Crystal	Space group	System	Functional	Remark	Result	experiment
Na2PtVO4	C2/m, no. 12	-	PBE	-	calculated density 5.354 g/cm³; mean nearest-neighbour distance 1.948 angstrom; lattice parameter a 12.91 angstrom; b-axis lattice constant 3.037 angstrom; lattice parameter c 6.281 angstrom; angle between the a and c axes of the conventional cell 116.3 degrees	-
cobalt metal	Fm-3m, no. 225	-	r2SCAN	-	V/N 10.8 Å3/atom	volume = 11.13 Å³/atom (291 K, diffraction)
YScF6	P-3m1, no. 164	-	r2SCAN	-	calculated bandgap 6.33 eV	-
MgCdZn2O4	Cm, no. 8	-	PBE	-	V/N 13.4 Å3/atom	-
CdZnSn2O6	R3, no. 146	ordered R3 structure with 77% unlike-atom pairs	MACE-MPA-0+D3(BJ) (machine-learned potential)	-	V/N 12.2 Å3/atom	-
Co2Ga2SiO8	C2/m, no. 12	-	PBE+U	-	formation energy from the elements -2.03 eV atom⁻¹	-
RuFeNiAl	F-43m, no. 216	uniaxial strain ∥ [111]: +1.6%	PBE	-	density of electronic states g(E) within roughly 0.2 eV on either side of the Fermi level 0.806 states/eV per atom; average electron speed at the Fermi level 2.360 10⁵ m/s; spin polarization near the Fermi level -63.78 %; max. atomic spin moment ms 2.930 μB; strain-induced change in total energy 2.761 meV atom⁻¹; axial stress under uniaxial loading (tensile positive) 4.435 GPa	-
OsSb2	Pnnm	-	HSE06@PBE	-	calculated minimum direct band gap 1.278 eV	-
tetragonal silicon(IV) sulfide	-	-	LDA	-	calculated density 2.463 g/cm³; mean nearest-neighbour distance 2.129 angstrom; lattice parameter a 5.371 angstrom; lattice parameter c 8.618 angstrom; avg. NN distance at the S site (2 neighbors) 2.129 angstrom	a = 5.42, c = 8.718 Å (X-ray diffraction); SiS2 (orthorhombic, Ibam): density = 2.02 g/cm³
Li4PCl	R-3m, no. 166	biaxially strained by -4.5% in the (0001) plane	PBEsol	-	strain perpendicular to the (0001) plane 1.770 %	-
MoSeTe	R3m, no. 160	+2.4% (0001) biaxial strain, out-of-plane dimension fixed	LDA	without LO-TO splitting	maximum zone-center phonon frequency (no LO-TO splitting) 313 1/cm	-
V3Nb3CN5	Cm, no. 8	-	PBEsol	-	calculated density 7.467 g/cm³; mean nearest-neighbour distance 2.087 angstrom; lattice parameter a 11.67 angstrom; b-axis lattice constant 2.887 angstrom; lattice parameter c 7.291 angstrom; angle between the a and c axes of the conventional cell 111.6 degrees	-
HfSiO4	P-6m2	-2% biaxial strain in the (10-10) plane	r2SCAN	-	strain-induced change in total energy 6.495 meV atom⁻¹; average in-plane stress (tensile positive) -2.231 GPa	-
Sr3Fe2VO8	P1	-	PBE+U	-	magnetization M 0.29 μ_B/atom	-
CsCl-type cobalt monosilicide	-	at the lattice parameters of CoAl	PBEsol	-	magnetization M 0.30 μ_B/atom	-
rutile vanadium(IV) oxide	-	P21/c symmetry prior to optimization	SevenNet-l3i5 (machine-learned potential)	doubtful: it relaxed to a cell whose proportions differ from the given one's by over 8%	V/N 10.3 Å3/atom	volume = 9.77 Å³/atom (diffraction)
Pd4Ni3	R-3m, no. 166	-	WC	-	density of electronic states g(E) within roughly 0.2 eV on either side of the Fermi level 1.613 states/eV per atom; spin polarization near the Fermi level -70.81 %; max. atomic spin moment ms 0.892 μB	-
Ge3C	C2/m, no. 12	biaxially strained by +1% in the (010) plane	r2SCAN+rVV10	-	density of electronic states g(E) within roughly 0.2 eV on either side of the Fermi level 0.050 states/eV per atom	-
NiAs-type PtSn	P63/mmc, no. 194	-	PW91	-	density of electronic states g(E) within roughly 0.2 eV on either side of the Fermi level 0.400 states/eV per atom; average electron speed at the Fermi level 9.113 10⁵ m/s	-
Hg6S2Se3Te	P3m1, no. 156	biaxially strained by -2% in the (0001) plane	LDA	-	calculated bandgap 0.00 eV	-
In2BP2As	Imm2, no. 44	-	PET-OMAD-S (machine-learned potential)	-	V/N 20.8 Å3/atom	-
Ti3PtSi4	Pm	+1.5% biaxial strain in the (010) plane, other dimensions held	PBE	-	mean nearest-neighbour distance 2.503 angstrom; shortest Pt–X distance (X in the first shell) 2.471 angstrom; first-shell Pt bond distance (max.) 2.931 angstrom	-
AlMoN2	P-3m1, no. 164	-	revTPSS	-	density of electronic states g(E) within roughly 0.2 eV on either side of the Fermi level 0.286 states/eV per atom; average electron speed at the Fermi level 6.342 10⁵ m/s	-
Co2NiSi6	P-3m1	-1.5% biaxial strain in the (0001) plane	optB88-vdW	-	density of electronic states g(E) within roughly 0.2 eV on either side of the Fermi level 0.237 states/eV per atom	-